DFT results

Q: What does r²SCAN+rVV10 give for Cd4CsAs3 (P4/mmm)?
A: The volume is 27.3 Å³ per atom.
When it is measured, the volume is 27.29 Å³/atom (200 K, diffraction).

Q: What does r2SCAN meta-GGA give for orthorhombic LaTiO3 (Pnma)?
A: The volume is 12.4 Å³ per atom.
As measured, it has a volume of 12.52 Å³/atom (diffraction).

Task: estimate the r2SCAN meta-GGA result for DyKS2 (P6_3/mmc).
Answer: volume 25.8 Å³ per atom
Measurements on DyKS2 (R-3m) find a volume of 25.68 Å³/atom (294 K, diffraction).

Task: estimate the r2SCAN meta-GGA result for Sn3Ru2La3 (Cmcm).
Answer: volume 26.4 Å³ per atom

Task: estimate the r2SCAN meta-GGA result for sodium aluminum hydroxycarbonate (Imma).
Answer: volume 9.7 Å³ per atom
In experiments on it, the volume is 9.84 Å³/atom (diffraction).

Task: estimate the r2SCAN meta-GGA result for RhFeMn2 (F-43m).
Answer: volume 13.6 Å³ per atom

Q: What does r²SCAN+rVV10 give for HgAg2GeTe2S2 (C2)?
A: The volume is 26.9 Å³ per atom.

Q: What does r²SCAN+rVV10 give for AlY3C3 (Pmma)?
A: The volume is 17.8 Å³ per atom.

Q: What does r2SCAN meta-GGA give for magnesium dinitrate (Pa-3)?
A: The volume is 12.0 Å³ per atom.

Q: What does r2SCAN meta-GGA give for InFe3Ge2 (P6/mmm)?
A: The volume is 15.6 Å³ per atom.

Q: What does r2SCAN meta-GGA give for MgAl2O4 (P4122)?
A: The volume is 9.2 Å³ per atom.
Measurements on MgAl2O4 (Fd-3m) find a volume of 9.45 Å³/atom (diffraction).

Q: What does r2SCAN meta-GGA give for TcMo12Sc7O48 (P1)?
A: The volume is 18.0 Å³ per atom.

Task: estimate the r²SCAN+rVV10 result for Bi8Se9 (R-3m).
Answer: volume 29.8 Å³ per atom

Q: What does r²SCAN+rVV10 give for rock-salt BaSe (Fm-3m)?
A: The volume is 36.1 Å³ per atom.
Experimentally, it has a volume of 35.94 Å³/atom (diffraction).

Task: estimate the r²SCAN+rVV10 result for Sn3SrSe4 (Pm).
Answer: volume 27.7 Å³ per atom

Task: estimate the DFT (PBEsol) result for Ti5Ge3 (P6_3/mcm).
Answer: volume 15.7 Å³ per atom
Experimentally, it has a volume of 16.06 Å³/atom (diffraction).

Q: What does r2SCAN meta-GGA give for Rh7B3 (P6_3mc)?
A: The volume is 11.6 Å³ per atom.

Task: estimate the r2SCAN meta-GGA result for SnGaCo (F-43m).
Answer: volume 16.9 Å³ per atom

Q: What does HSEsol give for Cd8Mg7CaTe4Se12 (P1)?
A: The volume is 28.9 Å³ per atom.

Task: estimate the r2SCAN meta-GGA result for Fe3CaO5 (Cmcm).
Answer: volume 10.5 Å³ per atom
In the lab, it shows a volume of 10.62 Å³/atom (diffraction).

Q: What does r²SCAN+rVV10 give for copper(II) tetracyanonickelate (Cmcm)?
A: The volume is 14.5 Å³ per atom.

Q: What does r2SCAN meta-GGA give for HgCuTe2 (I-42d)?
A: The volume is 29.5 Å³ per atom.

Q: What does r2SCAN meta-GGA give for K2NiF4-type calcium orthosilicate (I4/mmm)?
A: The volume is 10.6 Å³ per atom.
Experimentally, Ca2SiO4 (P21/c) has a volume of 12.32 Å³/atom (diffraction).

Task: estimate the r2SCAN meta-GGA result for Rh4Hf3Li (P4/mmm).
Answer: volume 16.2 Å³ per atom